With PBE+D3(BJ), we obtain for Ga4Sr (I4/mmm) a D(E) averaged from about 0.2 eV below to about 0.2 eV above EF of 0.210 states/eV per atom.

Calculations on SnSi11 (Cm) with PET-OMAD-S (machine-learned potential) yield a lowest ω_opt(Γ) (< 0 if imaginary) of 59.26 cm-1.

Calculations on ZrTi3O8 (C222) (+0.8% biaxial strain in the (010) plane) with GFN1-xTB (tight binding) (remark: doubtful) yield a conduction-band effective mass of 1.28 m_e.

With RPBE, we obtain for Ni7PtGe2Si6 (Pm) a D(E) averaged from about 0.4 eV below to about 0.4 eV above EF of 0.289 states/eV per atom.

Experimentally, Al0.5Ga1.5O3 (alloy, monoclinic beta, C2/m) has a band gap of 5.15 eV (film, XPS energy loss onset). With HSE06@PBE, we obtain for Ga3AlO6 (R3) a theoretical bandgap energy of 4.71 eV.

Calculations on Li2BiNbO6 (R3) with PET-OMAD-S (machine-learned potential) (remark: without LO-TO splitting) yield a top zone-centre optical mode of 751 cm-1.

With LDA, we obtain for Al7ScN8 (Cm) (shear strain of +3% between the [100] and [001] directions) a conduction-band effective mass of 0.34 m_e.

With PBEsol, we obtain for AlCuAg (P3m1) (shear strain of +2.25% between the [1-100] and [11-20] directions) an avg. Fermi velocity vF of 9.333 10⁵ m/s, a strain energy of 0.946 meV per atom and a shear stress component of 0.936 GPa.

Measurements on MnWO4 (monoclinic, P2/c) find a density of 7.2 g/cm³ (298 K). With PBEsol, we obtain for MnWO4 (manganese(II) tungstate) (Cmmm) (opposite spins on successive (110) layers) a density of 7.882 g cm⁻³ and an average nearest-neighbor distance of 1.946 Å.

Calculations on Ti2YKO6 (P4/mmm) with r2SCAN yield a theoretical direct band gap of 2.605 eV.

Calculations on InGaSe2 (R3m) (on the lattice of InGaS2) with SevenNet-0+D3(BJ) (machine-learned potential) (remark: without LO-TO splitting) yield a top zone-centre optical mode of 290 cm-1.

With PBEsol, we obtain for Re4Y2SiGeC2 (Amm2) a lattice parameter a of 7.317 Å, a lattice constant b of 3.933 Å, a unit-cell edge length c of 10.80 Å, a density of 11.19 g cm⁻³ and an average nearest-neighbor distance of 2.195 Å.

In the lab, Ga2BaAs2 (P21/c) at ambient pressure shows a volume of 25.62 Å³/atom (200 K, diffraction). Calculations on Ga2BaAs2 (P2_1/c) (under 3 GPa pressure) with PET-OMAD-S (machine-learned potential) yield a cell volume per atom of 23.5 Å3/atom.

With PET-MAD-S 1.6 (machine-learned potential), we obtain for ZnReN2 (P63/mmc) (remark: doubtful: it relaxed to a cell whose proportions differ from the given one's by over 8%) a formation energy from the elements of -0.01 eV per atom.

With r2SCAN, we obtain for an atomically thin sheet of TaFeSe4 (uniaxially strained by +3.6% along a shortest lattice vector) a theoretical bandgap energy of 0.00 eV.

Calculations on TiRb3F7 (P4/mbm) (-1% axial strain in the [100] direction) with PBE yield a theoretical direct band gap of 3.107 eV.

When SnFe3 (P63/mmc) is measured, the volume is 13.98 Å³/atom (diffraction). With LDA, we obtain for SnFe3 (Fm-3m) a cell volume per atom of 12.7 Å3/atom.

With PBE0, we obtain for SiGe (P-6m2) ((0001) in-plane biaxial strain of +0.8%) a theoretical direct band gap of 1.684 eV.

Calculations on Cd2AsCl (P3m1) (under 3 GPa pressure) with PBEsol (remark: without LO-TO splitting) yield a top zone-centre optical mode of 220 cm-1.

With PBE, we obtain for AlGa2B3N6 (P3m1) a cell volume per atom of 8.6 Å3/atom.

With PBE, we obtain for AgNb (Pmma) a cell volume per atom of 17.8 Å3/atom.

With HSE06@PBE, we obtain for GaInSSe (P-3m1) a theoretical direct band gap of 1.346 eV.

Experimentally, unstrained AlSb (F-43m) has a highest zone-centre phonon of 319 cm⁻¹ (infrared reststrahlen reflectivity). Calculations on wurtzite aluminium antimonide (P6_3mc) (under biaxial strain of -4.5% in the (0001) plane, other dimensions fixed) with PBEsol (remark: without LO-TO splitting) yield a top zone-centre optical mode of 353 cm-1.

With LDA, we obtain for CuCoTi2 (P4/mmm) ((100) in-plane biaxial strain of -0.5%) (remark: doubtful) a largest on-site spin moment of 0.000 μB.

In experiments on unstrained Cd5SeTe4 (alloy, F-43m), the band gap is 1.43 eV (photoluminescence). Calculations on Cd5SeTe4 (R3m) ((0001) in-plane biaxial strain of +0.8%) with revPBE yield a theoretical direct band gap of 0.558 eV.

With PBE+D3, we obtain for Sn5C3 (P-43m) a theoretical bandgap energy of 0.00 eV.

With PET-OMat-S+D3(BJ) (machine-learned potential), we obtain for Bi2Ru2O7 (Fd-3m) (+0.5% biaxial strain in the (001) plane) a strain energy of 0.575 meV per atom and an average of the two in-plane principal stresses (tension taken as positive) of 1.440 GPa.

With PBEsol, we obtain for Be4SeS3 (P-43m) an isotropic Poisson ratio (VRH) of 0.223, a speed of sound (longitudinal, polycrystalline) of 7.711 km/s, a transverse sound velocity vt of the polycrystalline aggregate of 4.604 km/s and a Debye temperature derived from elastic moduli of 617.6 K.

With SevenNet-0 (machine-learned potential), we obtain for TiCaO2F2 (R3m) a C44 of 80.78 GPa, an isotropic Poisson ratio (VRH) of 0.395, a speed of sound (longitudinal, polycrystalline) of 6.584 km/s, a transverse sound velocity vt of the polycrystalline aggregate of 2.745 km/s and a Debye temperature derived from elastic moduli of 409.3 K.

Calculations on Al4SbP3 (P-43m) (lattice parameters set to Al4AsP3 values) with PBEsol yield a theoretical bandgap energy of 0.28 eV.

Calculations on GaInSb2N4 (Pm) with PBEsol yield a D(E) averaged from about 0.2 eV below to about 0.2 eV above EF of 0.127 states/eV per atom.

Calculations on LuNbO4 (lutetium orthoniobate) (P2_1) with PBE (remark: doubtful: it includes the strain energy of another functional's geometry) yield a formation energy from the elements of -3.15 eV per atom.